| Formula | Space group | Case | Functional | Result | experiment |
|---|---|---|---|---|---|
| rhombohedral BaRh2Sn | R-3m | +1.5% uniaxial strain along [0001], other dimensions held | HSE12s | theoretical band gap 0.0 eV | - |
| monoclinic Al2SeS | P2/m | - | PET-OMat-S+D3(BJ) (machine-learned potential) | enthalpy of formation -0.8 eV atom⁻¹ | - |
| orthorhombic NbSi2 | Cmcm | - | r2SCAN meta-GGA | lowest zone-centre optic mode frequency (negative when imaginary) 113.1 cm-1 | - |
| cadmoselite (CdSe) | - | +0.8% biaxial strain in the (11-20) plane | r2SCAN meta-GGA | volume 29 A^3/atom | unstrained CdSe (P63mc): volume = 28.05 Å³/atom (diffraction) |
| HfNb2CN2 | Immm | on the lattice of HfZr2CN2 | HSE06 hybrid DFT | electronic density of states near the Fermi level (within about 0.2 eV) 0.249 states/eV per atom | - |
| hexagonal SrMg3Pd2 | P6/mmm | - | OFR2 | electronic density of states near the Fermi level (within about 0.2 eV) 0.424 states/eV per atom | - |
| tetragonal AgFeO2 | I-42d | - | DFT (PBEsol) | magnetization M 0.0 μB/atom | - |
| Cs2TeBr4I2 | I4/mmm | - | HSE06 hybrid DFT | conduction-band effective mass 0.42 m0 | - |